Crystal, Space group, System, Method, Remark, Result, measured
Al3PAs2, Cm, "neutral P interstitial, 36-atom cell", r2SCAN, -, net spin moment of the cell 1 μB; largest spin moment on one atom 0.156 μB, -
Fe2 Ni3 Pt3, P4mm, -, EAM (force field), -, bulk modulus 187 GPa, -
Nb1 O5 Ta1, Pm, "Zr(Nb) center, 1 in 4", PBEsol, -, substitution energy 0.1 eV, -
titanium(IV) oxide (TiO2), Pnma, -, PBEsol, -, volume 17 Å³ per atom, TiO2 (P42/mnm): volume 10.39 Å³/atom (diffraction)
RbKHgO2, Cmcm, -, PBEsol, -, density 5.231 g/cm³; mean distance to the nearest neighbour 2.262 Å; lattice constant a 5.689 Å; lattice constant b 14.08 Å; lattice constant c 5.661 Å; mean distance from K to its 5 nearest neighbours 2.816 Å, -
C1 Nb2 S2, -, "Ta(Nb) center in a sheet, 1 in 14", PBE, doubtful, density of states within about 0.4 eV of the Fermi level 0.267 states/eV per atom, -
tantalum heminitride (Ta2N), P-31m, -, PBE, -, calculated band gap 0.0 eV, "Ta2N (hexagonal, P63/mmc): band gap 0 eV (metallic, no gap)"
ordered ZnSe0.6Te0.4, Imm2, -, Stillinger-Weber (force field), -, shear modulus (Hill average) 31.88 GPa; Young's modulus (Hill average) 83.84 GPa; Poisson's ratio (Hill average) 0.315; longitudinal speed of sound in a polycrystal 4.661 km/s; transverse speed of sound in a polycrystal 2.422 km/s; elastic Debye temperature 275.9 K, -
ordered Si0.5Ge0.25Sn0.25, Pmm2, "neutral V(Sn) center, under +2% of biaxial strain in the (001) plane ({001} on the underlying tetragonal axes), 32-atom cell, from the pure elements", LDA, -, formation energy 2.9 eV, -
2H-tungsten(IV) sulfide, P63/mmc, "neutral H(i) center, 24-atom cell, W-rich", LDA, doubtful: it includes the strain energy of another functional's geometry, formation energy 1.4 eV, -
ordered Sc0.8Al0.2N, C2/m, "neutral V(N) center (next to 6 Sc), 30-atom cell, from the pure elements", PET-OMat-S (machine-learned potential), -, formation energy 3.8 eV, -
ordered Ga0.75Al0.25As, Cm, "neutral Ga(Al) center, 32-atom cell, from the pure elements", PBE, doubtful, formation energy 0.3 eV, -
(11-20)-oriented ordered Cd0.5Zn0.5Te surface, R3m, 4.5 Å film, PW91, -, surface energy 0.2 J/m², -
Si4CGe3, P1, "B substituting for C, 1 in 4", LDA, -, lattice constant a 3.630 Å; lattice constant b 6.410 Å; lattice constant c 6.434 Å; mean distance from the doped site to its 4 nearest neighbours 2.066 Å; change in volume per atom 0.676 %, -
silicon(IV) oxide (SiO2), Pna21, "(010) surface, 14.3 Å film", HSE06@PBE, -, electron affinity 3.8 eV, SiO2 (phase not stated): electron affinity 0.9 eV
indium(II) telluride (InTe), P63/mmc, "ultrathin sheet, 2 layers", LDA, -, electron affinity 4.3 eV, -
SiGe, Cm, "(010) surface, 7.9 Å film, hydrogen-capped", PBE0@PBE, -, ionization potential 5.3 eV, -
C2 Si1 W1, P3m1, -, PBE, -, lattice constant a 3.113 Å; lattice constant c 11.14 Å, -
(010)-oriented ordered Hf0.5Ti0.5Si surface, Pmc21, 5.1 Å film, PBE, -, work function 3.9 eV, -
(110)-oriented tetragonal silicon(IV) sulfide surface, I-42d, 7.6 Å film, PBEsol, -, mean distance to the nearest neighbour 2.069 Å; distance between the film's outermost nuclei 7.379 Å; shortest distance between two atoms 1.946 Å, -
Hf3 P2 S2 Se1, Amm2, -, PBE, -, density of states within about 0.4 eV of the Fermi level 0.199 states/eV per atom, -
C1 Ge1 Si4, Pm, -, MS2, doubtful: it includes the strain energy of another functional's geometry, formation energy 0.5 eV per atom, -
Ga3Al2P3As2, R3m, "(11-20) surface, 3.9 Å film", LDA, -, calculated band gap 1.7 eV, -
(010)-oriented Si4 Ti1 V1 surface, Amm2, 3.5 Å film, r2SCAN, -, density of states within about 0.2 eV of the Fermi level 0.710 states/eV per atom, -
(010)-oriented ordered ZnS0.2Se0.6Te0.2 surface, Imm2, 8.0 Å film, PBEsol, -, ionization potential 5.3 eV, -
CsCdBr3, P63/mmc, -, r2SCAN, -, calculated widest gap near the Fermi level 3.559 eV; calculated gap between filled and empty levels 3.559 eV, optical gap 4.1 eV (experimental value quoted from earlier work)
Bi1 Sb1 Se1 Te2, R3m, -, PBE+D3(BJ), -, shear modulus (Hill average) 25.11 GPa; Young's modulus (Hill average) 62.46 GPa; elastic constant C11 82.12 GPa; elastic constant C12 21.48 GPa; elastic constant C13 28.26 GPa, -
Hg3 Li8 Na4 Pb1, Pm-3m, -, AM05, doubtful: it includes the strain energy of another functional's geometry, energy of mixing from Li2NaPb and Li2NaHg in the Fm-3m structure 7.325 meV/atom, -
Co1 In2 Ni1, P4/mmm, "Al(Ni) center, 12.5% Al", LDA, -, lattice constant a 3.070 Å; lattice constant c 6.177 Å; mean distance from the doped site to its 8 nearest neighbours 2.767 Å; change in volume per atom 1.855 %, -
antimony(III) sulfide (Sb2S3), R-3m, "ultrathin sheet, 3 layers", LDA, -, mean electron effective mass 0.14 electron masses, -
In2TeSe, P3m1, "sheet, 1 layer", LDA, doubtful: it includes the strain energy of another functional's geometry, formation energy -0.3 eV per atom, -
Ti1 W1, Cmmm, -, PBE, doubtful: it includes the strain energy of another functional's geometry, formation energy 0.0 eV per atom, -